[DFT-LDA] Ni2CoSi6 in No. 71, (110) surface plane, 12.3 Å thin film (remark: doubtful: it includes the strain energy of another functional's geometry): surface formation energy = 1.52 J/m²
[vdW-DF-C09] PtIr2Pd3Ge3 in No. 6: computed VBM–CBM gap = 0.00 eV
[GGA-PBE] Sn4In in No. 68: E_form = 0.10 eV atom⁻¹
[GGA-PBE] Sn2ZrS6, 2D sheet: EA = 5.69 eV
[GGA-PBE] CaF2-type NiSi2, (111) surface plane, 12.4 Å thin film: work function Φ = 4.49 eV; vs experiment: NiSi2 (Fm-3m): work function 5.03 eV
[r2SCAN+D3(BJ)-ATM] ZnCdSe2 in No. 156, (11-20) surface plane, 10.3 Å thin film: EA = 3.96 eV
[PBE+D3(BJ)] hexagonal GaTe in P63/mmc: cell volume per atom = 29.9 Å³/atom; vs experiment: GaTe (C2/m): volume 29.94 Å³/atom (diffraction)
[GGA-PBE] Al2Sc3N5 in No. 166, V_Sc^{×} (site 2 of 2), cell size N_atoms = 40: mean radial shift ⟨Δr⟩ of the defect's first neighbours (negative if inward) = 0.096 Å, largest displacement of a host atom = 0.107 Å
[GGA-PBE] TaVO4 in No. 65: magnetization M = 0.33 μB/atom
[RPBE+D3] rocksalt BaTe in No. 225, (110) surface plane, 19.7 Å thin film (remark: doubtful: it includes the strain energy of another functional's geometry): surface formation energy = 0.57 J/m²
[GGA-PBEsol] AlGaAsSb in No. 156, (11-20) surface plane, 4.2 Å thin film: surface formation energy = 0.47 J/m²
[PET-MAD-S 1.6+D3(BJ) (machine-learned potential)] ZrHfS3Se in No. 6 (remark: without LO-TO splitting): ω_max(Γ) = 317 cm-1
[GGA-PBEsol] Ti3C2Si in P63/mmc: density of electronic states g(E) within roughly 0.4 eV on either side of the Fermi level = 0.304 states/eV per atom
[DFT-LDA] SnMn2W in No. 225, Ti_W, x_Ti = 12.5% (remark: doubtful): density of electronic states g(E) within roughly 0.4 eV on either side of the Fermi level = 0.631 states/eV per atom
[GGA-PBEsol] AuCu3-type Ga3Lu (remark: doubtful: the k-mesh, or the interpolation on it, may be too coarse): density of electronic states g(E) within roughly 0.4 eV on either side of the Fermi level = 0.348 states/eV per atom
[PBE+D3] SnSSe, Cl_S in a sheet, x_Cl = 14.3% (remark: doubtful): total magnetization of the cell = 0.260 Bohr magnetons, maximum local spin moment = 0.009 Bohr magnetons
[SevenNet-0 (machine-learned potential)] HgCd3STe3 in No. 156: E_form = -0.42 eV atom⁻¹
[revPBE] CoRh in No. 187, (11-20) surface plane, 6.6 Å thin film: work function Φ = 3.93 eV
[HSE] CsCl-type CsH in Pm-3m, (110) surface, 21.8 Å film: valence band maximum below the vacuum level = 3.48 eV
[GGA-PBE] Ir3RhAs4I4, sheet (remark: doubtful: the cell and its end members may not have kept one structure): ΔE_mix vs. isostructural 2D RhAsI and 2D IrAsI = -8.423 meV per atom
[HSE06@PBE] Na2Te, (110) thin film, thickness ≈ 8 Å, Ag substituted for the outermost Na: computed VBM–CBM gap = 0.95 eV
[DFT-LDA] Ga2AlInAs3Sb in No. 8: E_form = -0.24 eV atom⁻¹
[MACE-MPA-0+D3(BJ) (machine-learned potential)] ferroselite (FeSe2), Co_Fe, 1-in-8 replacement: substitutional energy = 0.17 eV
[GGA-PBEsol] NiPdCoFe in No. 47: lattice parameter a = 3.567 Å, lattice constant b = 3.584 Å, c lattice constant = 3.690 Å
[r2SCAN+rVV10] LiPd2Sn in Fm-3m: density of electronic states g(E) within roughly 0.2 eV on either side of the Fermi level = 0.381 states/eV per atom, mean Fermi speed = 9.093 10⁵ m/s
[r²SCAN] NbTiC2 in No. 166, Ti_Nb^{×}, cell size N_atoms = 28: density of electronic states g(E) within roughly 0.4 eV on either side of the Fermi level = 0.285 states/eV per atom
[GGA-PBE] Co2ScSi2 in No. 139, (100) surface plane, 3.7 Å thin film: work function Φ = 4.48 eV
[GGA-PBEsol] α-quartz SiO2, V_O^{×}, cell size N_atoms = 27: mean radial shift ⟨Δr⟩ of the defect's first neighbours (negative if inward) = -0.305 Å, largest displacement of a host atom = 0.514 Å
[GGA-PBEsol] Al3In2Sb5 in No. 160, (11-20) surface plane, 4.5 Å thin film: valence band maximum below the vacuum level = 5.03 eV
[PET-OMAD-S (machine-learned potential)] SnGeSi4 in No. 8: Debye characteristic temperature from elastic data = 373.8 K
[PBE+D3(BJ)] Y2GeI2 in No. 166, 2D sheet, 1 monolayer: EA = 4.36 eV
[GGA-PBE] NiMnSeTe in No. 156, P_Te, x_P = 25%: density of electronic states g(E) within roughly 0.4 eV on either side of the Fermi level = 0.629 states/eV per atom, spin polarisation near the Fermi level = 10.80 %, total magnetization of the cell = 12.02 Bohr magnetons, maximum local spin moment = 3.336 Bohr magnetons